compound; symmetry; system; theory; remark; result; measured
CdBiO2Cl; P2_1/m; based on the r²SCAN-rVV10 crystal structure; G₀W₀@PBE; -; computed E_gap 4.4 eV; -
scheelite GdLiF4; -; -; r2SCAN; -; "aggregate shear modulus 31.6 GPa; polycrystalline Young's modulus E 84.2 GPa; isotropic Poisson's ratio 0.332; single-crystal elastic constant C11 116 GPa; single-crystal elastic constant C12 56.5 GPa; single-crystal elastic constant C13 64.5 GPa"; -
bixbyite In2O3; -; -; RPBE; -; heat of formation -1.4 eV atom⁻¹; formation enthalpy -925.8 kJ/mol, or -1.919 eV/atom (298 K, Kubaschewski thermochemical tables)
C15 V2Hf; Fd-3m; -; HSEsol; -; volume 17 Å^3/atom; volume 16.97 Å³/atom (diffraction)
L21 VRu2Ge; -; -; r²SCANh; -; computed E_gap 0.0 eV; -
chalcostibite CuSbS2; -; based on the r²SCAN-rVV10 crystal structure; PBE0; -; computed direct gap Eg^dir 2.33 eV; smallest direct gap 1.6 eV (300 K, optical absorption)
LuCd4O10B3; Cm; -; vdW-DF-cx; -; volume 12 Å^3/atom; volume 11.77 Å³/atom (293 K, diffraction)
WAg2O4; Pnn2; -; r²SCANh; -; heat of formation -1.4 eV atom⁻¹; WAg2O4 (phase not stated): formation enthalpy -965.71 kJ/mol, or -1.4298 eV/atom
orthorhombic As2O5; -; -; HSE06; -; computed E_gap 3.7 eV; -
chalcopyrite ZnGeP2; -; -; AM05; -; "aggregate shear modulus 52.0 GPa; polycrystalline Young's modulus E 128 GPa; isotropic Poisson's ratio 0.234; single-crystal elastic constant C11 129 GPa; single-crystal elastic constant C12 55.6 GPa; single-crystal elastic constant C13 57.1 GPa"; -
Yb2Ti2O7; Fd-3m; -; revPBE; -; lattice constant a 10.187 Å; a = 10.007 Å (cubic pyrochlore, 100 K, neutron powder diffraction)
Sc5Si3; P6_3/mcm; -; HSE06; -; volume 20 Å^3/atom; -
RbBO2; R-3c; -; vdW-DF2; -; "lattice constant a 13.388 Å; c-axis length 7.811 Å"; a = 13.157, c = 7.743 Å (293 K, diffraction)
NbN; Fm-3m; -; PET-OMATPES (a learned potential that was trained on r²SCAN), at its own relaxed structure and not DFT's; -; heat of formation -1.0 eV atom⁻¹; NbN (phase not stated): formation enthalpy -236.4 kJ/mol, or -1.225 eV/atom (298.15 K)
skutterudite IrSb3; -; -; BLYP; -; "sound velocity, longitudinal 4.23 km/s; S-wave velocity VS 2.52 km/s; θD 275 K"; longitudinal speed of sound 4675 m/s, or 4.675 km/s (skutterudite, 298 K, ultrasonic), transverse speed of sound 2717 m/s (skutterudite, 298 K, ultrasonic), Debye temperature 303 K (skutterudite)
ZnBaP2O7; P-1; -; PBE; of the electrons alone, at long wavelengths; "optical index n 1.71; birefringence magnitude 0.0665"; -
clinopyroxene CrLiGe2O6; P2_1/c; -; r²SCAN+U; -; "aggregate shear modulus 64.1 GPa; polycrystalline Young's modulus E 161 GPa; isotropic Poisson's ratio 0.256; single-crystal elastic constant C11 203 GPa; single-crystal elastic constant C12 85.2 GPa; single-crystal elastic constant C13 69.5 GPa"; -
Ba2B10O17; P-1; -; SCAN; -; volume 11 Å^3/atom; volume 10.64 Å³/atom (296 K, diffraction)
siderite (FeCO3); R-3c; structure relaxed with r2SCAN+D4; HSE06; on the structure from r²SCAN+D4, of the electrons alone, at long wavelengths; "optical index n 1.80; birefringence magnitude 0.226"; refractive index 1.789 (calcite type, geometric mean of ordinary (twice) and extraordinary indices), size of the birefringence 0.242 (siderite, at 589 nm, uniaxial negative)
SnMnCo2; Fm-3m; -; r2SCAN; -; magnetic moment 1.3 μ_B/atom; saturation moment per atom 1.27 μB
CsB3O5; P2_12_12_1; -; vdW-DF2; -; computed direct gap Eg^dir 5.14 eV; optical gap 7.42 eV (absorption edge)
alpha-Bi2Te3; -; -; r²SCAN+D4; -; static dielectric constant 74; static permittivity 290 (in the basal plane)
Pb2V2O5(SeO3)2; P-1; -; B3LYP; -; heat of formation -1.7 eV atom⁻¹; -
kesterite-type SnZnCu2S4; -; -; r²SCAN+rVV10; -; volume 20 Å^3/atom; volume 20.02 Å³/atom (293 K, diffraction)